Calculated properties

Calculations on LiAgSiS3 (Cc) with HSE06 hybrid DFT yield a theoretical minimum vertical gap between the valence and conduction bands of 3.71 eV, a theoretical Eg^SOC of 3.55 eV, a theoretical density of 3.22 g cm⁻³ and a decomposition energy (negative if stable) of 3 meV/atom.
With HSE06 with spin-orbit coupling, we obtain for KPb2BiSe4 (C2/m) a minimum direct gap minus fundamental gap from HSE06 with spin-orbit coupling of 0.14 eV and a HSE06 band gap reduction due to spin-orbit coupling of 0.60 eV.
With r2SCAN meta-GGA, we obtain for Ti9In4C6 (R-3m) a net spin moment of 0.00 μ_B/atom.
With r2SCAN meta-GGA, we obtain for the (21-31) surface of Mg3Hf5O13 (R-3) a surface energy σ of 1.20 J m-2.
Calculations on HfZr3C4 (Cmmm) with r2SCAN meta-GGA yield a theoretical bandgap of 0.00 eV.
With r2SCAN+rVV10, we obtain for Ge4Se3S (P-1) a theoretical minimum vertical gap between the valence and conduction bands of 1.11 eV.
Calculations on LiGa2AsS2 (I-4m2) with r2SCAN+rVV10 yield a shallow-donor binding energy in the hydrogenic effective-mass approximation of 35.6 meV, an orbit radius of a donor electron in the hydrogenic model of 22.2 angstrom and a static dielectric constant for point-charge screening of 9.1.
With HSE06 hybrid DFT, we obtain for wulfenite (PbMoO4) (I41/a) a cell volume per atom of 15.2 Å³/atom. As measured, it has a volume of 14.90 Å³/atom (diffraction).
With r2SCAN+rVV10, we obtain for ordered In0.8Ga0.2As (R3m) an E_f of -0.35 eV atom⁻¹.
With r2SCAN meta-GGA, we obtain for LiAg3O4 (Pm-3n) an E_f of -0.49 eV atom⁻¹.
Calculations on LaPt2Al (P6_3/mmc) with r2SCAN meta-GGA yield an E_f of -1.20 eV atom⁻¹.
With a hydrogen-like model (on r2SCAN's band mass), we obtain for a Be atom occupying an Al lattice site (Be_Al) in CuAu-ordered Ga0.5Al0.5As (remark: a hydrogen-like estimate) a distance of the deepest charge transition level from the closer band edge of 0.04 eV and a dopant acceptor level above the VBM of 0.04 eV.
With G0W0 from r2SCAN, we obtain for Be8Ge8BiP15 (P1) (start: r²SCAN, carriers: holes) a G₀W₀ quasiparticle hole mass in the direction of smallest mass of 0.18 mₑ, a G₀W₀ quasiparticle hole mass in the direction of largest mass of 5.11 mₑ, an assured hole density-of-states effective mass (G0W0) of 0.58 mₑ, a hole complexity factor (G0W0) of 1.7 and an assured p-type complexity factor calculated with G0W0 of 1.7.
With r2SCAN meta-GGA, we obtain for KBa3Ir6O19 (R3) a bulk modulus B0 of 117 GPa.
With r2SCAN meta-GGA, we obtain for the (311) surface of Mo2CoGa3 (P4132) (slab: large) an Ead of C using r²SCAN of 1.45 eV, an Ead of O using r²SCAN of -1.05 eV and a r2SCAN adsorption energy of C relative to that of O of 2.50 eV.
Calculations on Y3BiN2 (I4/mmm) with r2SCAN meta-GGA yield a net spin moment of 0.00 μ_B/atom.
Calculations on AlZr3Ti5WO20 (P-1) with r2SCAN meta-GGA yield a net spin moment of 0.00 μ_B/atom.
With r2SCAN+U, we obtain for Ni2MoO6 (P321) a cell volume per atom of 9.9 Å³/atom.
Calculations on Lu3RhS6 (Fdd2) with G0W0 with the Bethe-Salpeter equation (from r2SCAN) yield a theoretical optical gap E_opt from G_0W_0 plus the Bethe-Salpeter equation of 1.89 eV, a lowest direct excitonic transition energy from G₀W₀ and the Bethe–Salpeter equation of 1.90 eV and a theoretical excitonic binding energy entering the optical bandgap of 0.70 eV.
Calculations on Na12Fe12Te7SeO48 (R-3) with r2SCAN+rVV10 yield a bulk modulus B0 of 104 GPa.
Calculations on Ag4Zn2Br7Cl (P-43m) with r2SCAN meta-GGA yield an E_f of -0.72 eV atom⁻¹.
With r2SCAN meta-GGA, we obtain for the (11-24) surface of TiBeSi (P63/mmc) a work function Φ of 4.43 eV.
With HSE06 hybrid DFT, we obtain for Bi2OSe2 (P4/nmm) a theoretical bandgap of 1.10 eV.
With r2SCAN meta-GGA, we obtain for La3Ge2 (R-3) a bulk modulus B0 of 52 GPa.
With r2SCAN0, we obtain for CaLu5Sc5SiO18 (Pc) a theoretical density of 6.45 g cm⁻³.
Calculations on Cs3BiS4 (Pnma) with HSE06 hybrid DFT yield a theoretical bandgap of 2.30 eV.
Calculations on Ni6Mo2Sb2O17 (R32) with r2SCAN+U+rVV10 yield an E_f of -1.53 eV atom⁻¹.
With r2SCAN meta-GGA, we obtain for a (105) slab of CaNi2Si2 (I4/mmm) (spin-unpolarized) a surface energy σ of 1.42 J m-2.
With r2SCAN meta-GGA, we obtain for bixbyite-type Zr2ON2 (Ibca) a shallow-donor binding energy in the hydrogenic effective-mass approximation of 14.3 meV, an orbit radius of a donor electron in the hydrogenic model of 16.3 angstrom and a static dielectric constant for point-charge screening of 30.8.
Calculations on P on S's site in Li7Ba6Cu3MgGe4Si2S24 (P1) with the study of a defect (r2SCAN, along one configuration coordinate) yield a total Huang-Rhys (HR) factor of the defect centre of 7.1.
With r2SCAN meta-GGA, we obtain for Fe4GaSb (P-62m) a theoretical density of 6.99 g cm⁻³, a decomposition energy (negative if stable) of 162 meV/atom, an atomisation energy per atom of 3.93 eV atom⁻¹ and a density of states at the Fermi level of 0.50 per eV per atom.
With r2SCAN+rVV10, we obtain for Nb2MoO8 (Cmcm) an E_f of -2.53 eV atom⁻¹.